Formula & Space group & Functional & Mean atomic volume of the MLFF-optimized structure [Å³ per atom] & Formation energy from a machine learning potential at its own optimized geometries [eV atom⁻¹] & Energy relative to competing phases from a machine-learning potential at its own optimized geometries [meV/atom] & experiment \\
\hline
La$_3$TiO$_6$ & Pm & the learned potential PET-MAD, at its own relaxed structure and not DFT's & 14.18 & -3.568 & 35 & - \\
Ga & P-6m2 & the learned potential PET-MAD, at its own relaxed structure and not DFT's & 20.67 & 0.105 & 105 & Ga (Cmcm): volume 18.63 Å³/atom (220 K, diffraction) \\
La3GaP4 & I-42d & the learned potential PET-MAD, at its own relaxed structure and not DFT's & 24.64 & -1.376 & 115 & - \\
Zn5Ta2O5 & P1 & the learned potential PET-MAD, at its own relaxed structure and not DFT's & 14.15 & -1.689 & 115 & - \\
Y$_2$TeO$_6$ & P2$_1$2$_1$2$_1$ & the learned potential PET-MAD, at its own relaxed structure and not DFT's & 13.24 & -2.776 & -121 & volume 13.08 Å³/atom (293 K, diffraction) \\
Pt$_3$Se$_2$ & C2/m & the learned potential PET-MAD, at its own relaxed structure and not DFT's & 18.08 & -0.132 & 204 & - \\
ScGeBO5 & P-1 & the learned potential PET-MAD, at its own relaxed structure and not DFT's & 9.86 & -2.641 & 98 & - \\
BaCaPtAs2 & C2/m & the learned potential PET-MAD, at its own relaxed structure and not DFT's & 25.97 & -1.175 & 43 & - \\
Mn$_3$Ge$_4$ & P4/mmm & the learned potential PET-OMATPES, at its own relaxed structure and not DFT's & 16.62 & -0.041 & 163 & - \\
NaFeCO$_4$ & Pbcn & the learned potential PET-OMATPES, at its own relaxed structure and not DFT's & 11.45 & -1.523 & 145 & - \\
IrSiTe$_3$ & R$\bar{3}$ & the learned potential PET-MAD, at its own relaxed structure and not DFT's & 27.24 & -0.237 & 99 & - \\
TiMo$_3$ & P4/mmm & the learned potential PET-MAD, at its own relaxed structure and not DFT's & 15.82 & -0.121 & 43 & - \\
ThC$_2$O$_6$ & I$\bar{4}$2d & the learned potential PET-MAD, at its own relaxed structure and not DFT's & 16.57 & -2.250 & 151 & - \\
Zn$_3$As$_2$ & R3m & the learned potential PET-MAD, at its own relaxed structure and not DFT's & 20.29 & -0.193 & 37 & Zn3As2 (Pn-3m): volume 19.61 Å³/atom (diffraction); Zn3As2 (phase not stated): formation enthalpy -32.2 kcal/mol (298 K) \\
BaPdAl$_2$O$_5$ & P4$_2$/m & the learned potential PET-MAD, at its own relaxed structure and not DFT's & 13.90 & -2.603 & 122 & - \\
LaO2 & C2/m & the learned potential PET-MAD, at its own relaxed structure and not DFT's & 16.13 & -3.048 & 116 & - \\
Sr$_3$WN$_4$ & P2/c & the learned potential PET-MAD, at its own relaxed structure and not DFT's & 17.65 & -0.988 & 203 & - \\
La2PdSiO6 & P-1 & the learned potential PET-MAD, at its own relaxed structure and not DFT's & 15.81 & -2.827 & 180 & - \\
GeNb$_2$O$_5$ & P$\bar{1}$ & the learned potential PET-MAD, at its own relaxed structure and not DFT's & 15.22 & -2.413 & 108 & - \\
Cu$_2$Ge$_2$O$_5$ & C2 & the learned potential PET-MAD, at its own relaxed structure and not DFT's & 10.48 & -1.254 & 123 & - \\
Bi$_2$O$_3$ & Cm & the learned potential PET-MAD, at its own relaxed structure and not DFT's & 20.26 & -1.167 & 117 & Bi2O3 (P-421c): volume 16.91 Å³/atom (diffraction); Bi2O3 (P21/c): formation enthalpy -573.9 kJ/mol, or -1.19 eV/atom \\
CaHfGe & I4/mmm & the learned potential PET-MAD, at its own relaxed structure and not DFT's & 24.01 & -0.576 & 148 & - \\
CuAg2P & P-1 & the learned potential PET-MAD, at its own relaxed structure and not DFT's & 16.32 & -0.008 & 57 & - \\
Fe2Ga2Ge & P-3m1 & the learned potential PET-OMATPES, at its own relaxed structure and not DFT's & 14.88 & -0.003 & 94 & - \\